Task: estimate the DFT-PBEsol result for a cobalt substitutional on aluminum (12-fold site) in Al10Mn3 (P6_3/mmc) (1-in-20 replacement).
Answer: energy of substitution -0.08 eV

Task: estimate the BEEF-vdW result for the (100) surface of PrRu2P2 (I4/mmm) (8.1 Å film) (remark: doubtful).
Answer: density of states within about 0.2 eV of the Fermi energy 1.724 states/eV per atom

Task: estimate the SCAN result for the (11-20) PbMgSSe surface (P-6m2) (film 10.0 angstroms in thickness) (remark: doubtful: it includes the strain energy of another functional's geometry).
Answer: surface energy γ 0.47 J/m²

Q: What does EV93 give for As substituting for Ti (site 2 of 2) in D024 TiPd3 (P63/mmc) (8.33% As) (remark: doubtful: the average over energy may be far from the value at the Fermi level itself, and can even change the other way)?
A: The density of states within about 0.4 eV of the Fermi energy is 0.434 states/eV per atom.

Q: What does DFT (LDA) give for the (11-20) surface of InAl2 (P-3m1) (4.5 Å film)?
A: The surface energy γ is 0.76 J/m².

Q: What does MS-PBEl give for a nitrogen substitutional on oxygen (5-fold site) in orthorhombic perovskite NbKO3 (1-in-24 replacement)?
A: The calculated largest spacing between adjacent energy levels near the Fermi level is 0.917 eV and the calculated ε(lowest unoccupied) − ε(highest occupied) is 0.838 eV.

Q: What does r²SCAN+D3(BJ)-ATM+SOC give for the (110) AlCuGe surface (F-43m) (film 10.1 angstroms in thickness)?
A: The surface energy γ is 1.26 J/m².

Task: estimate the hybrid DFT (HSE06) result for a neutral tellurium vacancy (site 2 of 3) in Zn8SSeTe6 (Pmm2) (supercell of 32 atoms).
Answer: calculated largest spacing between adjacent energy levels near the Fermi level 2.253 eV and calculated ε(lowest unoccupied) − ε(highest occupied) 2.253 eV

Q: What does r²SCAN0 give for lithium niobate-type ZnGeO3?
A: The calculated largest spacing between adjacent energy levels near the Fermi level is 4.884 eV and the calculated ε(lowest unoccupied) − ε(highest occupied) is 4.884 eV.

Task: estimate the r²SCAN+D3(BJ)-ATM result for GaV4MgC2 (P-6m2).
Answer: formation energy -0.47 eV per atom

Task: estimate the DFT-PBEsol result for the (100) CaGe3 surface (I4/mmm) (film 7.6 angstroms in thickness).
Answer: surface energy γ 0.59 J/m²

Q: What does PET-OMat-S (machine-learned potential) give for Al5CoTaTi3 (P4mm)?
A: The Hill-averaged shear modulus GH is 74.55 GPa, the modulus of elasticity (Hill average) is 186.5 GPa, the elastic modulus C11 is 229.1 GPa, the elastic modulus C12 is 53.98 GPa, the elastic modulus C13 is 97.24 GPa and the elastic modulus C33 is 168.7 GPa.

Q: What does PET-OMat-S (machine-learned potential) give for Ni2PtPdCs4H12 (C2/m)?
A: The vt (polycrystal) is 1.563 km/s and the Debye temperature (elastic) is 200.6 K.

Task: estimate the RS-DDH result for a neutral Ti vacancy (site 2 of 3) in Rb2Ti6O13 (C2/m) (42-atom cell).
Answer: calculated ε(lowest unoccupied) − ε(highest occupied) 2.010 eV, total spin moment per cell 4 μB and largest local magnetic moment (spin contribution) 1.403 μB

Q: What does WC give for Sr7Ba2 (P-3m1) (remark: doubtful: it includes the strain energy of another functional's geometry)?
A: The formation energy is 0.02 eV per atom.

Q: What does r²SCAN+SOC give for the (11-20) Ga3B2NP4 surface (R3m) (film 6.9 angstroms in thickness) (remark: doubtful: it includes the strain energy of another functional's geometry)?
A: The surface energy γ is 0.76 J/m².

Task: estimate the MACE-MPA-0 (machine-learned potential) result for Co2NiGe2 (P-6m2) (remark: not the ground state).
Answer: bulk modulus 174 GPa

Q: What does PET-OMAD-S (machine-learned potential) give for AuCu2RuLa4 (Pmm2)?
A: The formation energy is -0.38 eV per atom.

Task: estimate the PET-OMAD-S (machine-learned potential) result for K4I3Cl (Pm-3m).
Answer: Hill-averaged shear modulus GH 6.42 GPa, modulus of elasticity (Hill average) 16.67 GPa, highest zone-center phonon frequency of the computed cell 122.5 cm⁻¹, excess enthalpy over a mechanical mixture of Fm-3m KCl and Fm-3m KI 30.75 meV atom⁻¹, Poisson's ratio (Voigt–Reuss–Hill average) 0.298 and longitudinal wave speed cL in a polycrystal 2.750 km/s

Q: What does DFT (r2SCAN) give for FeUSi (Pnma)?
A: The mean atomic volume is 15.0 Å3/atom.
As measured, it has a volume of 16.23 Å³/atom (diffraction).

Q: What does SG4 give for a phosphorus substitutional on sulfur in CuY6Se3S2 (C2/m) (1-in-8 replacement) (remark: doubtful: it includes the strain energy of another functional's geometry)?
A: The energy of substitution is 0.69 eV.

Task: estimate the DFT (r2SCAN) result for Ir4Mo11La (Immm) (close dopant pair).
Answer: minimum distance between the two lanthanum atoms 2.691 Å

Q: What does r²SCAN+rVV10 give for a neutral Te vacancy in ZrPtS3Te (P3m1) (24-atom cell, from the pure elements)?
A: The defect formation energy is 1.98 eV.

Q: What does HSE06+D3(BJ) give for HfTeSe4 (C2/m)?
A: The calculated largest spacing between adjacent energy levels near the Fermi level is 1.017 eV and the calculated ε(lowest unoccupied) − ε(highest occupied) is 1.017 eV.